Simulation summary

Ag2BiO3 in No. 7; HSE06; calculated band gap 1.79 eV; vs experiment: Ag2BiO3 (orthorhombic Pnn2): band gap = 1.25 eV (ceramic, spectroscopic ellipsometry)
Cs2MgCl4(100) slab in No. 139, 10.1 Å thick film; HSE06; mean distance to the nearest neighbour 2.765 Å; distance between the film's outermost nuclei 8.262 Å; shortest distance between two atoms 2.414 Å
vanadium (V) in No. 227, (001) slab, 6.3 Å thick film; TM; calculated band gap 0.00 eV; vs experiment: bulk V (Im-3m): band gap = 0 eV (a metal, no gap)
Sc3As2S in P-3m1, (10-10) surface, 16.3 Å film; optPBE-vdW (remark: doubtful: it includes the strain energy of another functional's geometry); surface energy 1.88 J/m²
MgBeZn2Te4 in No. 156, gallium replacing zinc (site 1 of 2), on 1 of 8 sublattice sites; DD-RSH-CAM; calculated gap between filled and empty levels 0.000 eV
K2TlBr3(001) slab in No. 71, 7.0 Å thick film; HSE06; calculated band gap 4.15 eV
Sc4CoCu3 in P4/mmm; SevenNet-l3i5 (machine-learned potential); elastic constant C44 26.74 GPa; Poisson's ratio (Hill average) 0.364; longitudinal speed of sound in a polycrystal 5.245 km/s; transverse speed of sound in a polycrystal 2.424 km/s; elastic Debye temperature 317.5 K
NbWS3Se in No. 1; vdW-DF; density of states within about 0.4 eV of the Fermi level 0.469 states/eV per atom
B-tantala, manganese replacing tantalum, on 1 of 8 sublattice sites; HLE17; net spin moment of the cell 1.995 μB; largest spin moment on one atom 2.612 μB
barium zincate (BaZnO2) in No. 33; LDA (remark: doubtful: it includes the strain energy of another functional's geometry); formation energy -2.29 eV per atom
KCaBr3 in R-3; HSE06; formation energy -2.15 eV per atom
Ca2RhAl3 in No. 166, neutral rhodium-site vacancy, relative to the pure elements, supercell of 24 atoms; AM05 (remark: doubtful: it includes the strain energy of another functional's geometry); formation energy 2.31 eV
Ba2Ag3GaSn4 in P-4m2, In substituting for Ag (4-fold site), 1 in 12; PET-OMAD-S (machine-learned potential); substitution energy -0.13 eV
MgPd2Zn in I4/mmm, neutral Pd vacancy, 32-atom cell; HSEsol; density of states within about 0.4 eV of the Fermi level 0.228 states/eV per atom
KNaTeBr6 in No. 149; PET-OMat-S (machine-learned potential) (remark: without LO-TO splitting); highest zone-center phonon 191 cm⁻¹
NiSn3 in P63/m, (0001) surface, 5.9 Å film; HSE06; work function 4.46 eV